At the DFT (PBE) level, In4SiGe3O14 (space group R-3m) shows an arithmetic mean of the Voigt and Reuss shear moduli of 79.89 GPa, an E_Hill of 211.5 GPa, a highest Γ-point phonon frequency of the simulation cell of 797.7 1/cm, a ν_VRH of 0.324, a longitudinal acoustic velocity (polycrystalline average) of 6.826 km s⁻¹ and a S-wave velocity of the polycrystalline material of 3.486 km s⁻¹.

According to PET-OMAD-S (machine-learned potential), AgSe3 (space group Im-3m) has a ΔE_f of -0.01 eV/atom.

According to DFT (PBE), the (001) face of Pt (platinum) (slab thickness = 17.6 Å) has a work function of 5.48 eV. In the lab, Pt (Fm-3m) shows a work function of 5.64 eV (polycrystal, photoelectric effect).

At the vdW-DF2 level, a sheet of epsilon-GaTe (space group P-6m2) (2 layers) (remark: doubtful) shows a valence band maximum below the vacuum level of 4.97 eV. Experiment gives GaTe (C2/m) an ionisation energy of 4.95 eV.

According to DFT (PBE), CuPt-ordered In0.5Al0.5P(11-20) surface (slab thickness = 4.0 Å) has a calculated E_gap of 2.09 eV. In the lab, In0.5Al0.5P (alloy, F-43m) shows a smallest direct gap of 2.69 eV (film, 5 K).

At the PBE+D3(BJ) level, a 2D sheet of W2Mo2S5Se3 (space group Cm) (1 layer thick) shows a cleavage energy E_cl of 0.55 J/m².

According to HSE06@PBE, a 2D sheet of rhombohedral molybdenum(IV) sulfide (2-layer-thick film) (remark: doubtful) has a valence band maximum below the vacuum level of 5.53 eV. Experiment gives MoS2 (2H monolayer, P63/mmc) an ionisation energy of 6.02 eV (monolayer, UPS).

At the DFT (r2SCAN) level, F_{i}^× in ordered Mg0.25Zn0.75O (space group Pm-3m) (vs. pure elements, 32 atoms/cell) (remark: doubtful: it includes the strain energy of another functional's geometry) shows a formation energy of 0.83 eV.

According to DFT (r2SCAN), a 2D sheet of ordered GeS0.5Se0.5 (space group P2_1/m) (1 layer thick) has a valence band maximum below the vacuum level of 4.77 eV. Experiment gives GeS0.5Se0.5 (alloy, Pnma) an ionisation energy of 5.6 eV (XPS).

At the PBE+D3(BJ) level, a 2D sheet of HfSTe (space group P3m1) (4-layer-thick film) (remark: doubtful) shows a work function of 4.64 eV.

At the DFT (PBEsol) level, B27 titanium monosilicide(001) surface (slab thickness = 10.0 Å) shows a work function of 4.13 eV.

According to MACE-MPA-0 (machine-learned potential), V_{Mg}^× in MgAl2 (space group Fd-3m) (48-site supercell, μ_Mg at the Mg-rich limit) has a formation energy of 1.02 eV.

According to DFT (PBEsol), a (0001)-oriented film of Ga13C2 (ca. 12 Å thick, outermost gallium exchanged for indium) has a work function of 3.61 eV.

At the DFT (PBE) level, a 2D sheet of CdMnBr4 shows a maximum site-projected spin moment of 4.306 μB.

At the HSE06@PBE level, the (11-20) surface of Mg3SSeTe (space group P3m1) (8.5 Å film) shows a CBM depth below vacuum of 3.10 eV.

According to DFT (PBE), Si7C (space group P-43m) has an atomic volume of 17.6 Å³/atom.

At the DFT (PBE) level, FePtNi2 (space group P-6m2) shows an atomic volume of 12.6 Å³/atom.

According to r2SCAN+rVV10, Al_{Sn} in ordered Sn0.125Ge0.75Si0.125 (space group P3m1) (1 of 4 replaced) (remark: doubtful: it includes the strain energy of another functional's geometry) has a substitution energy of -0.28 eV.

According to DFT (PBE), B2 HfRu(110) surface (space group Pm-3m) (slab thickness = 9.1 Å) has a work function of 4.38 eV.

At the DFT (PBEsol) level, Zn_{Cu}^× in CuZnS2 (space group P3m1) (+2% biaxial strain in the (0001) plane, 36-atom supercell) shows a mean radial displacement of the defect's first coordination shell (positive outward) of 0.067 angstrom and a largest displacement of a host atom of 0.075 angstrom.

At the DFT (PBE) level, alpha-lithium metaaluminate(11-20) surface (space group R-3m) (slab thickness = 8.5 Å) shows an avg. NN distance r_NN of 1.890 angstrom, a z_max − z_min of the slab's atomic positions of 7.100 angstrom and a smallest interatomic separation of 1.776 angstrom.

According to MACE-MPA-0 (machine-learned potential), Co_{Pt} in α-TiPt (1 of 16 replaced) has a substitution energy of 1.24 eV.

At the DFT (PBE) level, Al_{Si} in β-YDS (1 of 6 replaced) (remark: doubtful: it includes the strain energy of another functional's geometry) shows a substitution energy of 2.41 eV.

At the DFT (PBE) level, PbSiGe2(11-20) surface (space group P3m1) (slab thickness = 6.3 Å) shows a work function of 4.63 eV.

According to DFT (PBE), calcite-type gallium borate has a calculated largest E_g near the Fermi energy of 4.299 eV and a calculated energy gap between occupied and unoccupied states of 4.299 eV.

At the DFT (PBE) level, NaLiCO3 (lithium sodium carbonate) (space group C2/m) (remark: doubtful) shows a hole effective mass (harmonic mean over directions) of 2.459 m_e.

According to SevenNet-0+D3(BJ) (machine-learned potential), a 2D sheet of Sb2Se3 (antimony(III) selenide) (space group Pnma) (1 layer thick) has a cleavage energy E_cl of 0.53 J/m².

According to HSE03, a 2D sheet of 2H-tin(IV) sulfide (2-layer-thick film) has a valence band maximum below the vacuum level of 7.19 eV. As measured, SnS2 (P-3m1) has an ionisation energy of 6.54 eV.

At the DFT (PBE) level, Ni2MnGa (space group I4/mmm) shows a magnetic moment per atom of 1.03 Bohr magnetons per atom. Measurements on Ni2MnGa (Fm-3m) find a saturation moment per atom of 1.05 μB.

According to SevenNet-0 (machine-learned potential), AuCuSn2(11-20) surface (space group P-3m1) (slab thickness = 8.5 Å) has a surface energy σ of 0.50 J/m².

At the DFT (LDA) level, V_{Si}^× in Ni3RuSi8 (space group Pm-3m) (cell size N_atoms = 24) shows a density of states N(E) averaged over approximately E_F ± 0.4 eV of 0.351 states/eV per atom.

At the DFT (PBEsol) level, B1 scandium mononitride(110) surface (slab thickness = 9.5 Å) shows a surface energy σ of 2.89 J/m².